According to PBE, orthorhombic Si₄Ta₃W (Pmm2) has a volume of 15.8 Å³/atom.
At the Tersoff (force field) level, Ge5Si3 (P3m1) (-1.2% biaxial strain in the (0001) plane) shows a volume of 21.2 Å³/atom.
According to PET-MAD-S 1.6 (machine-learned potential), alpha-AlF₃ (R3̄c) has a volume of 10.7 Å³/atom. As measured, AlF3 (R-3c) has a volume of 10.92 Å³/atom (diffraction).
At the PBEsol level, monoclinic O₂Si (C2) shows a volume of 17.4 Å³/atom. As measured, O2Si (P3221) has a volume of 12.56 Å³/atom (diffraction).
According to rev-vdW-DF2, CuSnAl2S5 (P3m1) (at 2 GPa) has a volume of 17.8 Å³/atom.
At the PBE level, AlPt (R-3m) shows a volume of 15.1 Å³/atom.
According to PBEsol, α-P₂Zn₃ has a volume of 17.9 Å³/atom. Measurements on it find a volume of 18.59 Å³/atom (diffraction).
At the rigid-ion Morse (force field) level, GeTi3O8 (R3m) (+2.4% biaxial strain in the (0001) plane) shows a volume of 23.2 Å³/atom.
According to PET-OMAD-S (machine-learned potential), tetragonal ordered Hf₀.₅Zr₀.₂₅Ti₀.₂₅O₂ (I4̄2m) (ε_[100] = -0.8%, uniaxial) has a volume of 10.7 Å³/atom.
According to PET-OMat-S+D3(BJ) (machine-learned potential), monoclinic Sb₂Se₃ (C2/m) has a volume of 26.7 Å³/atom. When Sb2Se3 (Pnma) is measured, the volume is 26.92 Å³/atom (diffraction).
At the r2SCAN+rVV10 level, hexagonal MoS₄Zr (P6̄m2) ((0001) plane strained biaxially by -2.4%) shows a volume of 19.4 Å³/atom.
At the r2SCAN level, vacancy-ordered double perovskite Cs₂I₆Sn shows a volume of 46.1 Å³/atom. Experimentally, it has a volume of 43.67 Å³/atom (293 K, diffraction).
At the PET-MAD-S 1.6+D3(BJ) (machine-learned potential) level, trigonal Bi₅SbTe₆ (P3m1) shows a volume of 34.3 Å³/atom.
At the PET-OMAD-S (machine-learned potential) level, monoclinic Al₂Ga₂O₈Sn (C2/m) (ε_[001] = +1%, uniaxial) shows a volume of 11.1 Å³/atom.
At the PBEsol+D3(BJ) level, BeMg3Hg3Te7 (R3m) shows a volume of 31.6 Å³/atom.
According to PET-OMat-S (machine-learned potential), Fe2CoPd (Cmmm) (+2% biaxial strain in the (010) plane) has a volume of 12.8 Å³/atom.
At the MACE-MPA-0 (machine-learned potential) level, cubic Ba₂HfO₆Ru (Fm3̄m) (ε_[001] = -0.75%, uniaxial) shows a volume of 14.0 Å³/atom.
At the PBE level, Hf2RuN3 (P-3m1) shows a volume of 11.1 Å³/atom.
According to LDA, monoclinic NbPt₃Se₈ (P2/m) has a volume of 20.7 Å³/atom.
According to PBE, hexagonal Hf₃N₈Si₃ (P6̄) has a volume of 13.8 Å³/atom.
According to r2SCAN, hexagonal InSbTi₆ (P6̄m2) (P = 7.5 GPa) has a volume of 16.9 Å³/atom.
According to PBE, monoclinic O₁₀SbTa₃ (Pm) has a volume of 14.1 Å³/atom.
At the MACE-MPA-0 (machine-learned potential) level, CoFe (Imma) (+1.6% biaxial strain in the (001) plane) shows a volume of 11.9 Å³/atom. Experimentally, unstrained CoFe (Pm-3m) has a volume of 11.66 Å³/atom (diffraction).
According to SevenNet-l3i5 (machine-learned potential), ScN (P63/mmc) has a volume of 11.8 Å³/atom. In experiments on ScN (Fm-3m), the volume is 10.94 Å³/atom (diffraction).
According to PET-MAD-S 1.6 (machine-learned potential), tetragonal N₂Sr₂Zn (I4/mmm) ((001) plane strained biaxially by +1%) has a volume of 19.2 Å³/atom. As measured, unstrained N2Sr2Zn (I4/mmm) has a volume of 19.24 Å³/atom (diffraction).
According to PET-MAD-S 1.6 (machine-learned potential), rock-salt PbSe (Fm-3m) (-1.6% uniaxial strain along [110]) has a volume of 29.5 Å³/atom. Experiment gives unstrained PbSe (Fm-3m) a volume of 28.45 Å³/atom (120 K, diffraction).
According to MEAM (force field), orthorhombic CoMnNi₂ (Pmmm) (ε_[100] = +1%, uniaxial) has a volume of 11.4 Å³/atom.
According to r2SCAN, orthorhombic Ba₃O₉SnTi₂ (Cmm2) (ε_[010] = +2.4%, uniaxial) has a volume of 13.5 Å³/atom.
At the PBEsol level, Nb2O5 (Cmmm) shows a volume of 13.6 Å³/atom. Measurements on Nb2O5 (C2/c) find a volume of 11.91 Å³/atom (diffraction).
At the PBE level, tetragonal ordered Ba₀.₅Sr₀.₅MoO₃ (P4/mmm) shows a volume of 13.3 Å³/atom.
According to PBE, hexagonal CuO (P6₃/mmc) (P = 1 GPa) has a volume of 12.5 Å³/atom. Measurements on CuO (C2/c) at ambient pressure find a volume of 10.13 Å³/atom (diffraction).
At the SCAN level, body-centered cubic Nb shows a volume of 18.1 Å³/atom. In experiments on Nb (Im-3m), the volume is 18.56 Å³/atom (diffraction).